Simulation summary

* SrGaB₂O₆ (R3̄): PET-OMat-S (machine-learned potential) volume 11.7 Å³/atom
* Cd2MnSe3 (P63mc): HISS (remark: not the ground state) net magnetic moment 0.83 μB/atom
* Rb₂Li₂HfSe₄ (C222): DFT (r2SCAN) mean electronic relative permittivity 3.689, long-wavelength refractive index (mean over directions) 1.921
* Li₃PTe₄ (I4̄3m): DFT (LDA) (remark: doubtful: it includes the strain energy of another functional's geometry) formation energy -0.42 eV/atom
* Mg₂IrCuN₂ (Pmmm): DFT (PBEsol) volume 13.3 Å³/atom
* BaGa2SeSTe2 (Ama2): PET-MAD-S 1.6 (machine-learned potential) formation energy -1.14 eV/atom
* wurtzite gallium phosphide: DFT (r2SCAN) lattice constant a 3.842 Å, lattice constant c 6.337 Å, density 4.128 g/cm³, mean distance to the nearest neighbour 2.358 Å, mean distance from P to its 4 nearest neighbours 2.361 Å; vs experiment: GaP (P63mc): a = 3.839, c = 6.34 Å (nanostructure, powder X-ray diffraction); GaP (zincblende, F-43m): density = 4.13 g/cm³ (300 K)
* Zn6TaV3O16 (Cm): r2SCAN+D3(BJ)-ATM formation energy -2.20 eV/atom
* cubic iron(II,III) oxide: r2SCAN+rVV10 volume 10.7 Å³/atom; vs experiment: volume = 10.56 Å³/atom (diffraction)
* chalcopyrite copper gallium diselenide (I4̄2d), +1.5% biaxial strain in the (110) plane: DFT (r2SCAN) energy relative to the unstrained cell 4.003 meV/atom, mean in-plane stress, positive in tension 1.935 GPa
* Sr2PtAl (R3m), +1% uniaxial strain along [11-20]: hybrid DFT (HSE06) density of states within about 0.2 eV of the Fermi level 0.669 states/eV per atom, mean Fermi velocity 5.275 10⁵ m/s, energy relative to the unstrained cell 0.562 meV/atom, uniaxial stress, positive in tension 0.427 GPa
* Sn₂Ge₉Pb (P3m1): N12 density of states within about 0.4 eV of the Fermi level 0.111 states/eV per atom